Simulation summary

ScYAlN₃ [P-3m1]
functional: r2SCAN+SOC
mean atomic volume: 11.4 Å³/atom

KLiMgSe₂ [I-4m2]
functional: SCAN0
mean atomic volume: 24.6 Å³/atom

TiHgSe2 [R3m]
functional: DFT (r2SCAN)
mean atomic volume: 25.2 Å³/atom

Ir4NiSi2 [R-3m]
functional: PET-OMAD-S (machine-learned potential)
mean atomic volume: 13.4 Å³/atom

TiGeO₄ [Cmmm]
functional: PET-MAD-S 1.6 (machine-learned potential)
mean atomic volume: 9.9 Å³/atom

Cu₂CdSiS₄ [Pmn2₁], P = 10 GPa
functional: DFT (r2SCAN)
mean atomic volume: 17.3 Å³/atom
observed: Cu2CdSiS4 (Pmn21) at ambient pressure: volume 19.24 Å³/atom (diffraction)

RbMgBi [P4/nmm], -2.25% biaxial strain in the (110) plane
functional: hybrid DFT (HSE06)
mean atomic volume: 34.8 Å³/atom

HgMg₅S₃Se₃ [P3m1]
functional: SCAN+rVV10
mean atomic volume: 24.6 Å³/atom

Zr₂AgIn [Cmmm]
functional: DFT (PBEsol)
mean atomic volume: 20.1 Å³/atom

La₂CuAuZn₄Sn₂ [Amm2]
functional: DFT (PBEsol)
mean atomic volume: 20.7 Å³/atom

Ga₂Se₂S₃ [C2/m]
functional: r2SCAN+D3(BJ)
mean atomic volume: 22.7 Å³/atom

Na₂SrOsO₆ [Fm-3m]
functional: SevenNet-l3i5+D3(BJ) (machine-learned potential)
mean atomic volume: 15.5 Å³/atom

TiSe₂ [P4₂/mnm]
functional: PET-OMAD-S (machine-learned potential)
mean atomic volume: 21.8 Å³/atom
observed: TiSe2 (P-3m1): volume 21.60 Å³/atom (diffraction)

In4PAsSb2 [P-4m2]
functional: DFT (r2SCAN)
mean atomic volume: 31.1 Å³/atom

Cs₄ZnP₂ [R-3m], +1.6% isotropic strain within the (0001) plane
functional: DFT (r2SCAN)
mean atomic volume: 44.3 Å³/atom

ScGe2 [Cmcm], +1% biaxial strain in the (001) plane
functional: PET-OMat-S (machine-learned potential)
mean atomic volume: 18.9 Å³/atom

NaYRuH₆ [F-43m]
functional: DFT (LDA)
mean atomic volume: 9.0 Å³/atom

In₂Al₂NAs₃ [Amm2]
functional: DFT (r2SCAN)
mean atomic volume: 21.8 Å³/atom

NbTiN [P4/nmm]
functional: HSE12+SOC
mean atomic volume: 12.8 Å³/atom

V₃Ta₅ [P4/mmm]
functional: hybrid DFT (HSE06)
mean atomic volume: 16.3 Å³/atom

YAgSi [P6₃mc]
functional: DFT (PBEsol)
mean atomic volume: 19.8 Å³/atom

Ru₂Ge₃ [P-4c2], +1.5% isotropic strain within the (001) plane
functional: hybrid DFT (HSE06)
mean atomic volume: 15.3 Å³/atom
observed: unstrained Ru2Ge3 (P-4c2): volume 14.76 Å³/atom (diffraction)

Zn9Al2Ga [P-1]
functional: HISS
mean atomic volume: 15.5 Å³/atom

PdP2 [C2/c]
functional: DFT (r2SCAN)
mean atomic volume: 16.9 Å³/atom